{"formula": "CuAg₂C₃N₃S₃", "sg": "No. 8", "xc": "LAK", "theoretical bandgap energy [eV]": 2.20}
{"formula": "Lu3TlC", "sg": "Pm-3m", "case": "on the lattice of La3TlC", "xc": "LAK", "theoretical bandgap energy [eV]": 0.00}
{"formula": "half-Heusler TiIrSb", "sg": "F-43m", "xc": "DFT-LDA", "theoretical bandgap energy [eV]": 0.81, "measured": "optical gap 2.4 eV (diffuse reflectance)"}
{"formula": "Cu2GeTe3", "sg": "Imm2", "case": "+1% biaxial strain in the (010) plane", "xc": "DFT (PBEsol)", "theoretical bandgap energy [eV]": 0.00}
{"formula": "K3Ta2BiO9", "sg": "P-3m1", "xc": "evGW0@PBEsol", "theoretical bandgap energy [eV]": 3.31}
{"formula": "Ag₃NbS₂TeSe", "sg": "No. 8", "case": "(001)-plane biaxial strain: +2%", "xc": "HSE06 hybrid DFT", "theoretical bandgap energy [eV]": 2.04}
{"formula": "W₂IrNi", "sg": "No. 25", "case": "+3% [100] uniaxial strain, lateral dimensions fixed", "xc": "HSE06 hybrid DFT", "theoretical bandgap energy [eV]": 0.00}
{"formula": "Al₂SiTe", "sg": "No. 122", "case": "[001]–[100] shear strain: +2.25%", "xc": "HSE06 hybrid DFT", "theoretical bandgap energy [eV]": 1.52}
{"formula": "KZrO₃", "sg": "No. 12", "xc": "DD-r2SCANH", "theoretical bandgap energy [eV]": 6.27}
{"formula": "HfSn₂Te₆", "sg": "No. 164", "case": "(0001) biaxial strain, ε∥ = +2%, ε⊥ = 0", "xc": "r2SCAN+D3(BJ)", "theoretical bandgap energy [eV]": 0.00}
{"formula": "Ca₂NH (calcium nitride hydride)", "sg": "No. 164", "xc": "HSE06 hybrid DFT", "theoretical bandgap energy [eV]": 2.56}
{"formula": "AgHS", "sg": "No. 39", "case": "(100)-plane biaxial strain: -1.5%", "xc": "HSE06+D3", "theoretical bandgap energy [eV]": 3.01}
{"formula": "AgK₂Rb₂F₅", "sg": "No. 12", "xc": "DFT (PBEsol)", "theoretical bandgap energy [eV]": 2.68}
{"formula": "InGa3SbAs3", "sg": "Pm", "xc": "optB88-vdW", "theoretical bandgap energy [eV]": 0.00}
{"formula": "MgHg₂Te₃", "sg": "No. 44", "case": "pressurized to 2 GPa", "xc": "mBJ", "theoretical bandgap energy [eV]": 1.08}
{"formula": "NbReS₃Se", "sg": "No. 156", "xc": "DFT (PBEsol)", "theoretical bandgap energy [eV]": 0.00}